DFT results

CHGNet 0.3.0 (machine-learned potential) predicts that Si5GeN8 (Cc) (+2% equibiaxial strain in (001), other strain components zero) has an E_strained − E_unstrained of 10.48 meV per atom and a direction-averaged in-plane stress σ_ip (positive for tension) of 7.456 GPa.
r2SCAN predicts that GeSi4C (P3m1) ((0001) in-plane biaxial strain of +2%) has a density of states within about 0.2 eV of the Fermi energy of 0.081 states/eV per atom.
RPBE gives B32 LiZn a density of states within about 0.2 eV of the Fermi energy of 0.325 states/eV per atom and an average v_F of 9.812 10⁵ m/s.
LDA gives MgHg2SeTe2 (P3m1) (strained +2.25% in shear between [0001] and [11-20]) a shearing stress (τ) of 0.267 GPa.
PET-MAD-S 1.6 (machine-learned potential) predicts that Nb6AlAs (Pm-3) (remark: without LO-TO splitting) has a highest optical phonon frequency at Γ of 296 1/cm.
CHGNet 0.3.0 (machine-learned potential) predicts that La3FeAl2O9 (P4/mmm) (-3% strain applied along the [001] axis) has an E_strained − E_unstrained of 6.755 meV per atom and a tension-positive uniaxial stress of -6.490 GPa.
MS2 predicts that Sc2FeO3S (P-6m2) (nonmagnetic calculation) has a computed bandgap of 0.00 eV.
MACE-MPA-0 (machine-learned potential) gives rock-salt hafnium carbide (at 10 GPa) (remark: without LO-TO splitting) a highest optical phonon frequency at Γ of 421 1/cm.
HSE06@PBE gives GeSi5C6 (P3m1) (constrained to the SnSi5C6 lattice) a computed direct gap E_g,dir of 4.118 eV.
PBEsol gives Fe3AlGe (Pm-3m) a ΔH_f of 0.81 eV atom⁻¹.
PBEsol gives L12 TiPt3 (Pm-3m) ((110) in-plane biaxial strain of +0.5%) an average v_F of 2.743 10⁵ m/s, an E_strained − E_unstrained of 1.059 meV per atom and a direction-averaged in-plane stress σ_ip (positive for tension) of 2.435 GPa.
PBE gives PbFe2HfO6 (R32) (remark: not the ground state) a net magnetization of 0.68 μB per atom.
PBEsol predicts that a nanosheet of molybdenum disulphide (MoS2) (under an in-plane biaxial strain of +2.4%) has a frequency of the lowest Γ-point optical mode (negative values denote imaginary frequencies) of 278.0 1/cm.
PBE predicts that Ge6SSe2Te3 (C2) ((001) in-plane biaxial strain of -1%) (remark: doubtful: the gap is so narrow that the bands may be crossed or inverted) has a computed direct gap E_g,dir of 0.209 eV.
PBE gives Mg3ZnO4 (R-3m) a polycrystalline transverse sound velocity of 4.699 km s⁻¹ and a θ_D^el of 727.0 K.
PBE+D3 gives In3GaTe4 (P3m1) (-2% biaxial strain in the (0001) plane) a volume of 34.1 A^3/atom.
r2SCAN predicts that NiFe (Pmm2) has a density of states within about 0.2 eV of the Fermi energy of 0.657 states/eV per atom, a spin polarisation in the vicinity of the Fermi level of -58.63 % and a max. atomic spin moment m_s of 2.946 μ_B. When NiFe (alloy, Fm-3m) is measured, the ordered moment is 2.6 μB (for Fe, neutron diffuse scattering).
optB88-vdW predicts that Pd (Fm-3m) has a density of states within about 0.2 eV of the Fermi energy of 2.204 states/eV per atom, an average v_F of 2.793 10⁵ m/s, a Voigt–Reuss–Hill shear modulus of 40.88 GPa, an E_VRH of 113.8 GPa, an elastic constant C11 of 204.9 GPa and an elastic constant C12 of 159.6 GPa. In experiments on it, the shear modulus is 43 GPa (polycrystal), the Young's modulus is 112 GPa (in tension), the C11 is 221 GPa (fcc, single crystal) and the C12 is 176 GPa (cubic, single crystal, 298 K, adiabatic).
PBE predicts that NiAl7 (I4/mmm) (+3.6% equibiaxial strain in (001), other strain components zero) has a density of states within about 0.2 eV of the Fermi energy of 0.335 states/eV per atom.
RPBE predicts that niobium phosphide (NbP) (P-6m2) has a density of states within about 0.2 eV of the Fermi energy of 0.252 states/eV per atom.
r2SCANh gives La2ScAlO6 (P21/c) a computed bandgap of 5.93 eV.
SevenNet-0 (machine-learned potential) gives Cd2SSe (P3m1) a volume of 28.1 A^3/atom.
SCAN predicts that hexagonal manganese telluride (-3% equibiaxial strain in (0001), other strain components zero) has a net magnetization of 0.00 μB per atom.
LDA predicts that GeSiO4 (Pc) ((001) in-plane biaxial strain of +3%) has a direction-averaged hole mass m_h (harmonic mean) of 3.485 mₑ, an E_strained − E_unstrained of 3.417 meV per atom and a direction-averaged in-plane stress σ_ip (positive for tension) of 1.555 GPa.